DFT results

AlBN2 [P3m1] by r²SCAN+rVV10 → volume 8.2 Å³/atom
SnAl2ZrO6 [R32], at 4.5 GPa by PET-OMat-S (machine-learned potential) → volume 10.4 Å³/atom
Na8InHg3Pb4 [P-6m2], +1.5% biaxial strain in the (0001) plane by DFT (LDA) → volume 26.9 Å³/atom
AgCrTe2 [R3m], +2% biaxial strain in the (0001) plane by r²SCAN+rVV10 → volume 26.4 Å³/atom
CdSe3Zn2 [P3m1] by PBE+D3 → volume 24.7 Å³/atom
rock-salt BaSe [Fm-3m], at 2 GPa by PW91 → volume 35.2 Å³/atom [experimental value: BaSe (Fm-3m) at ambient pressure: volume = 35.94 Å³/atom (diffraction)]
Cd2CeIn3Rh [P-4m2], +1% biaxial strain in the (100) plane by PET-OMat-S (machine-learned potential) → volume 24.2 Å³/atom
AlB3N4 [Pmm2] by GFN1-xTB (tight binding) (remark: doubtful: it relaxed to a cell whose proportions differ from the given one's by over 8%) → volume 11.5 Å³/atom